crystal & symmetry & case & theory & result & lab value \\
\hline
Ti4Tc & I4/m & - & anisotropic Eliashberg theory in r2SCAN & superconducting temperature by anisotropic Eliashberg theory in r2SCAN 9.1 K & - \\
CuBe2GaS4 & I-4 & - & r2SCAN & magnetic moment 0.0 μB per atom & - \\
Na7CdBC57 & P1 & - & PBEsol & density 2.16 g/cm³; states at Fermi level 0.24 per eV per atom & - \\
α-Zr(SO$_{4}$)$_{2}$ & - & no spin & r2SCAN & volume 12 Å³ per atom & Zr(SO4)2 (Pnma): volume 11.60 Å³/atom (diffraction) \\